- TiRh5As (titanium rhodium arsenide) (space group P4/mmm), Ru replacing Rh (RuRh) (11-fold site), 1 in 20: HSE06 (remark: doubtful: the average over energy may be far from the value at the Fermi level itself, and can even change the other way) density of states within about 0.4 eV of the Fermi level 0.500 states/eV per atom
- LaPd6Bi intermetallic (space group P4/mmm), Si replacing Bi (SiBi), 1 in 4: optB88-vdW density of states within about 0.4 eV of the Fermi level 0.365 states/eV per atom
- SrMg2Rh intermetallic (space group Cmcm), Li replacing Mg (LiMg), 1 in 16: r²SCAN lattice constant a 4.327 Å, lattice constant b 11.19 Å, lattice constant c 8.055 Å, mean distance from the doped site to its 6 nearest neighbours 2.831 Å, change in volume per atom -0.414 %
- Y3C2 (yttrium carbide) (space group R-3m), (11-20) face, 9.0 Å film: AM05 work function 1.92 eV
- GaAl3As3Sb (space group Amm2), Be replacing Al (BeAl) (next to 2 As and 2 Sb), 1 in 12: r2SCAN+SOC theoretical widest gap near the Fermi level 0.331 eV, theoretical gap between filled and empty levels 0.000 eV
- Ca4SnO5 (calcium tin oxide) (space group I4): DD-r2SCANH theoretical band gap 3.54 eV
- Cs4RuO4 (cesium ruthenium oxide) (space group I4/m), (100) face, 12.8 Å film: MACE-MPA-0 (machine-learned potential) (remark: not the ground state) surface energy 0.20 J/m²
- UAsS (space group I4/mmm): PBEsol lattice constant a 3.819 Å, lattice constant c 15.68 Å
- In6GaBi (space group P4/mmm): HSE06 density of states within about 0.4 eV of the Fermi level 0.406 states/eV per atom
- Y3Sc2InN6 (space group P2/m), neutral Sc-on-Y antisite (site 2 of 2), 24-atom cell, from the pure elements: PET-MAD-S 1.6 (machine-learned potential) formation energy -0.39 eV
- BaPdRhGe2 (barium palladium rhodium germanide) (space group I-4m2): PBEsol density of states within about 0.4 eV of the Fermi level 0.618 states/eV per atom
- ScCo6Ge4Si2 (space group P6/mmm), (10-11) surface, 3.7 Å film: r²SCAN work function 4.71 eV
- Rb2VF2Br4 (space group I4/mmm): PBEsol (remark: without LO-TO splitting) highest zone-center phonon frequency 672 cm⁻¹
- CdHgZn2Se4 (cadmium mercury zinc selenide) (space group Pm): r²SCAN bulk modulus 56 GPa
- BaAgP (barium silver phosphide) (space group P63/mmc), (11-20) face, 6.6 Å film: HSE06 ionization potential 3.82 eV
- YAlO3 (yttrium aluminum oxide), (010)-oriented film, about 11 Å thick (on the ordered crystal's own axes): optB86b-vdW ionization potential 6.34 eV
- Mg5Pt3 intermetallic (space group I4/mcm), (101) face, 9.4 Å film: r²SCAN (remark: doubtful) density of states within about 0.2 eV of the Fermi level 0.389 states/eV per atom
- Ca5Ir3S6O6 (space group P-62m): HSE06 spin polarisation near the Fermi level -35.04 %, largest spin moment on one atom 0.524 μB
- Au2AgIn2Sn (space group P-4m2), Bi substituting for Sn, 1 in 4: r²SCAN density of states within about 0.4 eV of the Fermi level 0.337 states/eV per atom
- Nb2Te3 (niobium telluride) (space group C2/m): HSE06 density of states within about 0.2 eV of the Fermi level 0.392 states/eV per atom
- Sn3Sb2As (space group I4/mmm), (110) surface, 12.0 Å film: SCAN+rVV10 work function 4.70 eV
- Sr2RuNbO6 (strontium ruthenium niobium oxide) (space group Fm-3m): r²SCAN lattice constant a 7.966 Å
- Ti3PdAl2 intermetallic (space group Cmmm), (100) face, 9.5 Å film: r²SCAN surface energy 1.94 J/m²
- InCu3O2 (indium copper oxide) (space group Ibam), neutral Cu-on-In antisite (CuIn), 36-atom cell, from the pure elements: r²SCAN formation energy 0.61 eV
- alpha-FeSi2, (001) face, 20.4 Å film: r2SCAN+rVV10 work function 5.64 eV [experiment: FeSi2 (Cmce): work function = 4.7 eV (film, ultraviolet photoelectron spectroscopy)]
- Ti2Ni intermetallic (space group Fd-3m): r2SCAN+rVV10 density of states within about 0.4 eV of the Fermi level 1.222 states/eV per atom
- AgCu4F8 (silver copper fluoride) (space group C2/m), neutral Ag-on-Cu antisite (AgCu) (site 1 of 2), 26-atom cell, from the pure elements: HSE06 (remark: doubtful: it includes the strain energy of another functional's geometry) formation energy 0.33 eV
- W3GeSi5, (110) film, about 9 Å thick, with Pd for the outermost Ge: PBEsol density of states within about 0.2 eV of the Fermi level 0.530 states/eV per atom
- ScAu5 intermetallic (space group C2/m), (010) face, 8.1 Å film: HSE12 density of states within about 0.2 eV of the Fermi level 0.318 states/eV per atom
- Cu2Bi2O2SSe (space group P4mm), nanosheet, 2 layers: HISS (remark: doubtful) work function 6.90 eV
- epsilon-InSe, Re replacing In (ReIn) (site 1 of 2), 25% Re: r2SCAN+D3(BJ) lattice constant a 4.053 Å, lattice constant c 14.96 Å, mean distance from the doped site to its 4 nearest neighbours 2.412 Å, change in volume per atom -10.00 %
- Zn3SbI3 (space group Pm): r²SCAN lattice constant a 7.213 Å, lattice constant b 4.402 Å, lattice constant c 7.560 Å